Measurements on unstrained NaAuF4 (I4/mcm) find a volume of 13.90 Å³/atom (diffraction).
Task: estimate the PET-OMat-S (machine-learned potential) result for NaAuF4 (No. 140) (-1% biaxial strain in the (110) plane).
Answer: volume 14.6 Å³ per atom

Q: What does PBE give for YGa2AlN4 (No. 8)?
A: The volume is 13.1 Å³ per atom.

Task: estimate the PBE result for ordered AlAs0.5Sb0.5 (No. 115).
Answer: volume 26.8 Å³ per atom

Task: estimate the PET-OMat-S (machine-learned potential) result for ordered In0.6Al0.4P0.6As0.4 (No. 8) (+1.5% biaxial strain in the (001) plane).
Answer: volume 25.5 Å³ per atom